First-principles data

cubic antiperovskite Ba3NBi, point defect C_N, 25% C
functional: PBE+D4
net spin moment of the cell: 0.926 μB

ordered Zr0.5Ti0.5SiO4 (space group P1)
functional: PET-OMat-S (machine-learned potential)
volume: 19.3 Å³/atom

ordered Ge0.5Si0.5O2 (space group I4_1md), (110) surface plane, 6.5 Å film
functional: MACE-MPA-0 (machine-learned potential)
surface energy: 0.94 J/m2

1T-TaS2 (space group P-3m1), sheet, 2 layers
functional: DFT-LDA
work function: 5.35 eV
experiment: TaS2 (P-3m1): work function 5.2 eV

Al3CuCo (space group P3m1), point defect Ni_Cu, 1 in 6
functional: DFT (PBE)
density of states within about 0.4 eV of the Fermi level: 0.343 states/eV per atom

CuGaSSe (space group P3m1), (11-20) surface, 7.9 Å film
functional: DFT (PBE)
mean distance to the nearest neighbour: 2.333 Å
distance between the film's outermost nuclei: 6.900 Å
shortest distance between two atoms: 2.283 Å

Al2Ga4P5As (space group Pmm2), neutral point defect Ga_P (site 2 of 5), 48-atom cell, from the pure elements
functional: r2SCAN meta-GGA
remark: doubtful: it includes the strain energy of another functional's geometry
formation energy: 2.86 eV

Ruddlesden–Popper Ti2Sr3O7, neutral point defect V_Sr (12-fold site), 24-atom cell
functional: DFT (PBE)
remark: doubtful: the moment doesn't fit the electron count, so bands are partly filled on this k-mesh
net spin moment of the cell: 1.726 μB
largest spin moment on one atom: 0.330 μB